Simulation summary

formula & symmetry & case & theory & remark & result & observed \\
\hline
RuPd$_{3}$Pt$_{2}$Si$_{3}$ & No. 38 & - & HSE06 & - & density of states within about 0.2 eV of the Fermi energy 0.359 states/eV per atom; G$_{VRH}$ 57.39 GPa; Young's modulus (Voigt–Reuss–Hill average) 157.7 GPa; Hill-averaged Poisson ratio 0.374; v$_{L}$ (polycrystal) 4.946 km/s; polycrystalline shear wave velocity 2.218 km/s & - \\
C$_{6}$H$_{8}$I$_{4}$Hg$_{2}$N$_{2}$ & No. 2 & - & rVV10 & - & frequency of the lowest Γ-point optical mode (negative values denote imaginary frequencies) 15.44 cm⁻¹ & - \\
Nb2W5 & R-3m & - & LDA & - & computed band gap E$_{g}$ 0.0 eV & - \\
Ir$_{2}$Co$_{3}$PtAl$_{2}$ & No. 47 & +1% biaxial strain in the (001) plane & HSE06 & - & density of states within about 0.2 eV of the Fermi energy 0.253 states/eV per atom; spin polarisation in the vicinity of the Fermi level -27.51 %; highest spin magnetic moment among all atomic sites 2.145 μB & - \\
Sr$_{8}$InN$_{4}$ & No. 166 & - & r²SCAN & - & computed band gap E$_{g}$ 0.0 eV & - \\
Ta$_{2}$Nb$_{2}$VC$_{5}$ & No. 160 & +0.75% biaxial strain in the (0001) plane & rMS-RPBEl & - & density of states within about 0.2 eV of the Fermi energy 0.375 states/eV per atom & - \\
MnSn$_{2}$TaO$_{8}$ & No. 71 & - & PBEsol & - & net spin moment 0.3 Bohr magnetons per atom & - \\
C4H8Cl2N8Zn & P21/c & at 3 GPa & r²SCAN+D3(BJ) & - & computed min. direct gap 4.822 eV & - \\
Hf$_{2}$Co$_{3}$Si$_{4}$ & No. 164 & - & vdW-DF-C09 & doubtful: it includes the strain energy of another functional's geometry & formation energy -0.4 eV atom⁻¹ & - \\
ramsdellite TiO2 & Pnma & +2% biaxial strain in the (100) plane, other dimensions held & WC & - & computed band gap E$_{g}$ 2.5 eV & unstrained TiO2 (phase not stated): band gap = 3.2 eV (pure) \\
Mg$_{2}$ZnS$_{2}$Te & No. 156 & on the lattice of Mg2SnS2Te & MVS & - & computed band gap E$_{g}$ 0.7 eV & - \\
Ca3Al2In4 & C2/m & - & r²SCAN & - & elastic Debye temperature θ$_{D}$ 269.9 K & - \\
intermetallic IrNiPd4 & No. 38 & +1.5% (001) biaxial strain & r²SCAN & - & density of states within about 0.2 eV of the Fermi energy 1.048 states/eV per atom; spin polarisation in the vicinity of the Fermi level -24.89 %; highest spin magnetic moment among all atomic sites 1.191 μB & - \\
Hf3ZrO8 & Cmmm & - & evGW0@r²SCAN & - & computed band gap E$_{g}$ 5.2 eV & - \\
Lu$_{2}$SSe$_{2}$ & No. 5 & - & SevenNet-l3i5 (machine-learned potential) & - & polycrystalline shear wave velocity 1.966 km/s; elastic Debye temperature θ$_{D}$ 217.9 K & - \\
RuCoPbO$_{6}$ & No. 149 & -0.75% uniaxial strain along [0001] & PET-OMat-S (machine-learned potential) & - & volume per atom 12 A^3/atom & - \\
Ca$_{2}$MnO$_{3}$ & No. 71 & +3.6% uniaxial strain along [010] & LDA & - & electron effective mass m* 1.53 m₀ & - \\
Cu$_{2}$CdSiS$_{3}$Se & No. 8 & - & evGW0@r²SCAN & - & computed band gap E$_{g}$ 1.7 eV & - \\
SrMg2Sb2O8 & P-3 & - & PBEsol & doubtful: two programs disagree under PBEsol & frequency of the lowest Γ-point optical mode (negative values denote imaginary frequencies) 28.36 cm⁻¹ & - \\
ordered Cu$_{2}$Te$_{0.5}$Se$_{2.5}$ & No. 87 & - & rev-vdW-DF2 & doubtful: it includes the strain energy of another functional's geometry & formation energy 0.0 eV atom⁻¹ & - \\
Ta2Nb3 & I4/mmm & - & PET-OMat-S (machine-learned potential) & - & elastic constant C$_{44}$ 4.65 GPa; Hill-averaged Poisson ratio 0.464; v$_{L}$ (polycrystal) 4.065 km/s; polycrystalline shear wave velocity 1.060 km/s; elastic Debye temperature θ$_{D}$ 136.7 K & Nb0.6Ta0.4 (alloy, Im-3m): Debye temperature = 260 K \\
Li$_{7}$Cu & No. 47 & - & PET-OMat-S (machine-learned potential) & doubtful: it relaxed to a cell whose proportions differ from the given one's by over 8% & G$_{VRH}$ 5.66 GPa; Young's modulus (Voigt–Reuss–Hill average) 15.28 GPa; Hill-averaged Poisson ratio 0.350; v$_{L}$ (polycrystal) 4.297 km/s; polycrystalline shear wave velocity 2.066 km/s; elastic Debye temperature θ$_{D}$ 266.1 K & - \\
ordered NiSn$_{0.25}$Si$_{0.75}$ & No. 35 & - & OFR2 & - & density of states within about 0.2 eV of the Fermi energy 0.290 states/eV per atom & - \\
Ba$_{4}$PtP & No. 10 & - & r²SCAN & - & density of states within about 0.2 eV of the Fermi energy 0.623 states/eV per atom & - \\
Mg$_{3}$Hg$_{3}$Se$_{4}$Te$_{2}$ & No. 156 & - & r²SCAN & - & elastic constant C$_{44}$ 12.13 GPa; Hill-averaged Poisson ratio 0.358; v$_{L}$ (polycrystal) 3.334 km/s; polycrystalline shear wave velocity 1.569 km/s; elastic Debye temperature θ$_{D}$ 168.9 K & - \\
Sr2MnReO6 & Fm-3m & - & PBEsol & doubtful & density of states within about 0.2 eV of the Fermi energy 0.356 states/eV per atom; spin polarisation in the vicinity of the Fermi level -13.69 %; highest spin magnetic moment among all atomic sites 2.857 μB & - \\
Cs$_{2}$AuSb & No. 63 & - & PBEsol+D3(BJ) & - & reciprocal of the direction-averaged inverse hole effective mass 1.101 m₀ & - \\
Hg$_{2}$PoTe & No. 123 & - & LDA & - & volume per atom 28 A^3/atom & - \\
MnCo$_{7}$ & No. 225 & -0.5% biaxial strain in the (110) plane & r²SCAN & - & density of states within about 0.2 eV of the Fermi energy 0.580 states/eV per atom; spin polarisation in the vicinity of the Fermi level -51.83 %; highest spin magnetic moment among all atomic sites 3.202 μB & - \\
CaCl2-type SnO$_{2}$ & - & - & HSE06 & - & volume per atom 12 A^3/atom & SnO2 (P42/mnm): volume = 11.92 Å³/atom (diffraction) \\
B20 CoSi & - & -1% uniaxial strain along [111] & HSE06 & - & volume per atom 10 A^3/atom & - \\
In$_{2}$Sb$_{4}$N$_{3}$P$_{3}$ & No. 156 & - & optB88-vdW & - & density of states within about 0.4 eV of the Fermi energy 0.373 states/eV per atom & - \\